Calculated properties

DFT-HSE06 predicts that RbNaPtAs2 (Pbcm) has a calculated band gap of 1.64 eV.

DFT-r2SCAN predicts that Gd2BeO4 (Pnma) has a formation energy of -3.48 eV/atom.

r²SCAN+rVV10 predicts that Re3Te2S2Cl (P-1) has a formation energy of -0.49 eV/atom.

DFT-r2SCAN gives Li3Gd2NiSn2 (Pn-3m) a net magnetic moment of 0.00 μB/atom.

DFT-r2SCAN gives LuMnO3 (Pnma) a volume of 10.9 Å³/atom. As measured, LuMnO3 (P63cm) has a volume of 12.04 Å³/atom (diffraction).

DFT-r2SCAN predicts that Ba2CoRuO6 (I4/mmm) has a formation energy of -2.05 eV/atom.

DFT-r2SCAN gives FeCo4Ge3 (Im-3m) a volume of 11.8 Å³/atom.

r²SCAN+U+rVV10 predicts that ZnMnCl4 (Fdd2) has a largest atomic moment of 4.47 μB, a magnetisation of 0.00 T and a lead of parallel spins over the best other order of -16 meV per magnetic atom.

DFT-PBE predicts that ErRuSi (Pnma) has a formation energy of -0.83 eV/atom.

DFT-r2SCAN gives Lu3TlN (Pm-3m) a density of 12.24 g/cm³, an energy above competing phases of -45 meV/atom, a cohesive energy of 5.04 eV/atom and a states at Fermi level of 0.36 per eV per atom.

DFT-r2SCAN predicts that Ni2UO6 (P312) has a largest atomic moment of 1.39 μB, a magnetisation of 0.24 T and a lead of parallel spins over the best other order of 19 meV per magnetic atom.

DFT-HSE06 predicts that NaLi2TaO4 (Pmn21) has a calculated band gap of 6.34 eV.